{"compound": "tetragonal CoRh2Zn", "space_group": "No. 123", "method": "DFT-r2SCAN", "cell volume per atom [A^3/atom]": 13}
{"compound": "orthorhombic Ba4In2Ti2O11", "space_group": "No. 38", "method": "DFT-HSE06", "magnetic moment per atom [μ_B/atom]": 0.0}
{"compound": "rhombohedral KBeB2N3", "space_group": "No. 167", "method": "DFT-r2SCAN", "mass density [g/cm^3]": 1.97, "E_coh per atom [eV atom⁻¹]": 5.68}
{"compound": "MgIr5Zn2B2", "space_group": "Cmmm", "method": "DFT-r2SCAN", "cell volume per atom [A^3/atom]": 13}
{"compound": "monoclinic Cr4NiAs5", "space_group": "No. 5", "method": "DFT-r2SCAN", "magnetic moment per atom [μ_B/atom]": 0.6}
{"compound": "orthorhombic LiCrTcO4", "space_group": "No. 36", "method": "DFT-HSE06", "calculated band gap E_g [eV]": 2.3}
{"compound": "tetragonal AuO", "space_group": "No. 88", "method": "r²SCAN+rVV10", "magnetic moment per atom [μ_B/atom]": 0.0}
{"compound": "hexagonal BaTi(BO3)2", "space_group": "No. 176", "method": "r²SCAN+rVV10", "cell volume per atom [A^3/atom]": 12, "lab value": "BaTi(BO3)2 (R-3): volume 11.92 Å³/atom (diffraction)"}
{"compound": "monoclinic NiZrS2", "space_group": "No. 10", "method": "r²SCAN+rVV10", "magnetic moment per atom [μ_B/atom]": 0.0}
{"compound": "Cu3ScS4", "space_group": "R3m", "method": "DFT-r2SCAN", "mass density [g/cm^3]": 4.37, "E_coh per atom [eV atom⁻¹]": 4.21, "Fermi-level density of states [per eV per atom]": 0.413}
{"compound": "rhombohedral NiZrCl6", "space_group": "No. 148", "method": "r²SCAN+U", "cell volume per atom [A^3/atom]": 23}
{"compound": "trigonal LiCdI3", "space_group": "No. 156", "method": "vdW-DF3-opt2", "calculated E_g (freestanding monolayer) [eV]": 1.37}
{"compound": "orthorhombic Ca2Pt2In", "space_group": "No. 71", "method": "DFT-r2SCAN", "formation energy [eV atom⁻¹]": -1.0}
{"compound": "tetragonal Sc4Hf3Os5", "space_group": "No. 123", "method": "DFT-r2SCAN", "magnetic moment per atom [μ_B/atom]": 0.0}
{"compound": "hexagonal Be2ReN3", "space_group": "No. 194", "method": "DFT-r2SCAN", "magnetic moment per atom [μ_B/atom]": 0.0}
{"compound": "orthorhombic Cs3Au3As2", "space_group": "No. 63", "method": "DFT-r2SCAN", "mass density [g/cm^3]": 6.71, "energy above the convex hull of competing phases [meV atom⁻¹]": 8, "E_coh per atom [eV atom⁻¹]": 2.86}
{"compound": "tetragonal CsCdSb", "space_group": "No. 109", "method": "r²SCAN+rVV10", "mass density [g/cm^3]": 5.40, "energy above the convex hull of competing phases [meV atom⁻¹]": 131, "E_coh per atom [eV atom⁻¹]": 2.04, "Fermi-level density of states [per eV per atom]": 0.06}
{"compound": "hexagonal Cs2HfF6", "space_group": "No. 186", "method": "DFT-HSE06", "calculated smallest direct band-gap energy E_g,dir [eV]": 9.53}
{"compound": "orthorhombic Rb4LiTlO4", "space_group": "No. 23", "method": "DFT-r2SCAN", "formation energy [eV atom⁻¹]": -1.3}
{"compound": "Mg2Pt", "space_group": "I4/mcm", "method": "DFT-PBE", "magnetic moment per atom [μ_B/atom]": 0.0}
{"compound": "triclinic Mn2F5", "space_group": "No. 2", "method": "DFT-PBE", "mass density [g/cm^3]": 3.52, "E_coh per atom [eV atom⁻¹]": 4.35, "lab value": "Mn2F5 (phase not stated): density 3.86 g/cm³ (powder, directly measured, not X-ray)"}
{"compound": "tetragonal Ba2ZnBr4F2", "space_group": "No. 115", "method": "DFT-r2SCAN", "calculated band gap E_g [eV]": 3.3}
{"compound": "orthorhombic WO3", "space_group": "No. 62", "method": "r²SCAN+rVV10", "formation energy [eV atom⁻¹]": -2.3, "lab value": "WO3 (P21/c): formation enthalpy -843.5 kJ/mol"}
{"compound": "monoclinic LaCu2SbS4", "space_group": "No. 4", "method": "DFT-PBE", "formation energy [eV atom⁻¹]": -0.8}